MgMnGe (P4/nmm, tetragonal); DFT (LDA) (remark: doubtful: it includes the strain energy of another functional's geometry); formation energy per atom: -0.2 eV per atom
Bi2SSeTe (C2/m, monoclinic); r2SCAN+rVV10 (remark: doubtful: it includes the strain energy of another functional's geometry); formation energy per atom: -0.4 eV per atom
Sn5Se6 (C2/m, monoclinic); DFT-HSE06; formation energy per atom: -0.4 eV per atom
KTaO3 (R-3); r2SCAN+rVV10; formation energy per atom: -2.9 eV per atom; vs observed: KTaO3 (perovskite, Pm-3m): formation enthalpy = -2.919 eV/atom (powder, calorimetry)
Au4Cu4Ge (I4/mmm, tetragonal); PET-MAD-S 1.6 (machine-learned potential); formation energy per atom: 0.1 eV per atom
Hf2TiPtS8 (P2/m, monoclinic); r2SCAN+D3(BJ); formation energy per atom: -1.4 eV per atom
PuZn2 (Fd-3m); DFT-r2SCAN (remark: doubtful: it includes the strain energy of another functional's geometry); formation energy per atom: -0.3 eV per atom
ScPb2BiO6 (P2_1/c, monoclinic); DFT-r2SCAN; formation energy per atom: -1.8 eV per atom
La4YAl3O12 (P-1); DFT-r2SCAN; formation energy per atom: -3.7 eV per atom
MoCoSi (F-43m, cubic); PET-OMat-S (machine-learned potential); formation energy per atom: -0.2 eV per atom
Ti2In5 (P4/mbm, tetragonal); DFT-PBEsol; formation energy per atom: -0.2 eV per atom
Y7ScO12 (Pm, monoclinic); mBEEF (remark: doubtful: it includes the strain energy of another functional's geometry); formation energy per atom: -3.8 eV per atom
TiCoAs (Pnma, orthorhombic); DFT-HSE06 (remark: doubtful: it includes the strain energy of another functional's geometry); formation energy per atom: -0.7 eV per atom
Ca2Cu3Zn (P63/mmc); DFT-PBEsol; formation energy per atom: -0.1 eV per atom
In2Al5P3Sb4 (R3m, rhombohedral); DFT (LDA); formation energy per atom: -0.2 eV per atom
Ga12TeSe5S4 (P2/m, monoclinic); DFT-PBEsol; formation energy per atom: -0.4 eV per atom
Hf5Zn (Cmmm); r2SCAN+SOC (remark: doubtful: it includes the strain energy of another functional's geometry); formation energy per atom: 0.0 eV per atom
Ag12InSn2 (I4/m, tetragonal); DFT-r2SCAN; formation energy per atom: 0.0 eV per atom
BaAg3Sb2 (C2/m); mBEEF (remark: doubtful: it includes the strain energy of another functional's geometry); formation energy per atom: -0.5 eV per atom
Hf2ZrFe (Cmc2_1, orthorhombic); DFT-PBEsol; formation energy per atom: -0.2 eV per atom
TlHCl2 (P2_1/m, monoclinic); r2SCAN+rVV10; formation energy per atom: -0.9 eV per atom
Sr5N2S2 (C2/m, monoclinic); optB88-vdW (remark: doubtful: it includes the strain energy of another functional's geometry); formation energy per atom: -1.5 eV per atom
CaCo2Si2N (I4/mmm); PET-OMat-S (machine-learned potential); formation energy per atom: -0.8 eV per atom
vanadium disilicide (VSi2) (Fddd, orthorhombic); DFT-PBEsol (remark: doubtful: the cell's symmetry or starting geometry may have kept it from a lower structure); formation energy per atom: -0.2 eV per atom; vs observed: VSi2 (P6222): formation enthalpy = -30 kcal/mol, or -0.434 eV/atom (298 K)
Ni4Zn (I4/m, tetragonal); optPBE-vdW (remark: doubtful: it includes the strain energy of another functional's geometry); formation energy per atom: -0.1 eV per atom
La2ScPd4Sb3 (P-4m2, tetragonal); vdW-DF-cx; formation energy per atom: -0.9 eV per atom
PtAu8 (I4/mmm, tetragonal); DFT-PBEsol; formation energy per atom: 0.0 eV per atom
TiCoP (Pnma, orthorhombic); DFT-HSE06 (remark: doubtful: it includes the strain energy of another functional's geometry); formation energy per atom: -1.1 eV per atom
NiAgCu3 (R3m, rhombohedral); DFT-PBEsol; formation energy per atom: 0.1 eV per atom
Zr3Pt2Se10 (C2/m, monoclinic); PET-MAD-S 1.6+D3(BJ) (machine-learned potential); formation energy per atom: -1.1 eV per atom
TaPtAl (F-43m, cubic); MS2 (remark: doubtful: it includes the strain energy of another functional's geometry); formation energy per atom: -0.6 eV per atom
Sc2In2GaN5 (Immm, orthorhombic); r2SCAN+rVV10; formation energy per atom: -0.9 eV per atom